Calculated properties

[GW (G0W0@PBE)] α-lithia: calculated direct band gap = 7.644 eV
[HSE06@PBE] SiGe2N4 in P21/m, +1% biaxial strain in the (001) plane: calculated direct band gap = 4.408 eV
[HSE03] tetragonal ZrTiCo₂Bi₂ in P-4m2, on the lattice of ZrTiCo2Sb2: calculated direct band gap = 1.152 eV
[PBE0@PBE] orthorhombic TlTaS₃ in Pnma: calculated direct band gap = 1.921 eV; vs experiment: band gap 0.78 eV (chain structure of edge-sharing double octahedra, powder, optical measurement)
[PBE] trigonal Al₃PAs₂ in P3m1: calculated direct band gap = 1.944 eV
[LDA] tetragonal Mg₂ZnO₃ in I4/mmm, +1.6% uniaxial strain along [100]: calculated direct band gap = 3.233 eV
[PBE] tetragonal PbTiO3 in P4mm, +1.6% uniaxial strain along [110]: calculated direct band gap = 2.044 eV
[LDA] monoclinic Sn₃ZnO₄ in Cm: calculated direct band gap = 1.202 eV
[r2SCAN] Ge4Se3Te in P4mm: calculated direct band gap = 0.596 eV
[HSE06] zinc-blende SiGe, +0.75% biaxial strain in the (001) plane: calculated direct band gap = 2.016 eV
[GFN1-xTB (tight binding)] B2PN, sheet: calculated direct band gap = 1.517 eV
[SCAN] monoclinic Ag₃SiP₇ in P2₁/m: calculated direct band gap = 0.675 eV